With CHGNet 0.3.0 (machine-learned potential), we obtain for VNbO4 [Cmmm] (-2% uniaxial strain along [100]) a V/N of 11.4 Å3/atom.

With PBE, we obtain for cubic indium arsenide [F$\bar{4}$3m, No. 216] (-1.6% biaxial strain in the (001) plane) a V/N of 29.2 Å3/atom. In experiments on unstrained InAs (F-43m), the volume is 27.79 Å³/atom (diffraction).

Calculations on ordered In$_{0.5}$Ga$_{0.5}$P$_{0.5}$As$_{0.5}$ [P3m1, No. 156] with LDA yield a frequency of the lowest Γ-point optical mode (negative values denote imaginary frequencies) of 53.22 1/cm.

Calculations on matlockite (PbFCl) [P4/nmm] (-4.5% uniaxial strain along [001]) with PBEsol yield a strain energy of 5.476 meV per atom and a uniaxial stress (tension positive) of -1.972 GPa.

Calculations on trigonal Te [P3221] with PET-MAD-S 1.6 (machine-learned potential) yield a frequency of the lowest Γ-point optical mode (negative values denote imaginary frequencies) of 83.23 1/cm.

With r²SCAN+D3(BJ)-ATM, we obtain for fluorite-type strontium chloride (-1% biaxial strain in the (001) plane) a V/N of 27.7 Å3/atom. As measured, unstrained SrCl2 (Fm-3m) has a volume of 28.23 Å³/atom (diffraction).

Calculations on ordered Al$_{0.5}$Ga$_{0.5}$P$_{0.5}$As$_{0.5}$ [Pmc2$_1$, No. 26] with PBEsol yield a frequency of the lowest Γ-point optical mode (negative values denote imaginary frequencies) of 68.82 1/cm.

Calculations on ordered Ga$_{0.75}$Al$_{0.25}$P$_{0.5}$As$_{0.5}$ [Cm, No. 8] with SevenNet-0 (machine-learned potential) yield an E$_f$ of -0.43 eV/atom.

With PBE, we obtain for Sr$_2$HfSnO$_6$ [P4/mmm, No. 123] (at 10 GPa) a hole effective mass (harmonic mean over directions) of 1.209 m_0.

Calculations on SrHfZn$_4$Sb$_4$ [P2/m, No. 10] with PBEsol yield a mean distance between the hafnium site and the 12 closest atoms of 3.398 Å.

Calculations on CaZnO$_2$ [P$\bar{4}$m2, No. 115] with PBE yield a ρ of 3.839 g/cc, an average nearest-neighbor distance of 2.091 Å, a cell length a of 3.583 Å, a c-axis length of 4.632 Å and a mean distance between the calcium site and the 4 closest atoms of 2.232 Å.

With LDA, we obtain for L12 AgPt$_3$ a V/N of 14.9 Å3/atom. As measured, it has a volume of 14.83 Å³/atom (diffraction).

Calculations on δ-WN [P-6m2] (-2.25% biaxial strain in the (0001) plane) with PET-OMAD-S (machine-learned potential) (remark: without LO-TO splitting) yield a maximum zone-center phonon frequency (no LO-TO splitting) of 453 1/cm.

With GW (G₀W₀@PBE), we obtain for ordered Sc$_{0.5}$Al$_{0.5}$N [R$\bar{3}$m, No. 166] (+3% uniaxial strain along [11-20]) a calculated minimum direct band gap of 3.838 eV.

With r²SCAN, we obtain for Ag [Fm-3m] a cell length a of 4.103 Å, a ρ of 10.37 g/cc, an average nearest-neighbor distance of 2.901 Å and a shortest distance between silver and a neighbouring atom of 2.901 Å. Experiment gives Ag (Fm-3m) a = 4.09 Å (fcc, in calcined multiphase oxide composite powder, XRD Rietveld refinement) and a density of 10.5 g/cm³ (pure).

With PBE, we obtain for TiC [P63/mmc] an E$_f$ of -0.64 eV/atom. In experiments on TiC (Fm-3m), the formation enthalpy is -184 kJ/mol, or -0.9535 eV/atom.

Calculations on Sn$_3$As$_4$ [P6$_3$/m, No. 176] with PBE+D3(BJ) yield a DOS near E$_F$ (about ±0.4 eV) of 0.288 states/eV per atom.

With mBJ, we obtain for ScCu$_3$Se$_3$ [R$\bar{3}$, No. 148] a hole effective mass (harmonic mean over directions) of 0.440 m_0.

With GLLB-SC, we obtain for CuPt-ordered Ga2PAs [R3m] a hole effective mass (harmonic mean over directions) of 0.154 m_0.

With PBEsol, we obtain for W2NbMoGe2Si6 [Pm] a shortest W–neighbor distance in the first coordination shell of 2.603 Å and a longest W bond length in the first coordination shell of 2.731 Å.

Calculations on AuBiP2O7 [C2] with PBE0@PBE yield a calculated minimum direct band gap of 5.277 eV.

With PBEsol, we obtain for TaNb$_2$P$_3$ [P$\bar{6}$m2, No. 187] an E$_f$ of -1.07 eV/atom.

Calculations on PbHfO2S [P4/mmm] (at 3 GPa) with LDA yield an elastic modulus C$_{33}$ of 257.0 GPa and an elastic modulus C$_{44}$ of 31.41 GPa.

With HSE06, we obtain for a 2D slab of Sn$_2$BiNbO$_6$ (+3.2% biaxial strain in its plane) an E$_{vac}$ − E$_{VBM}$ of 6.07 eV.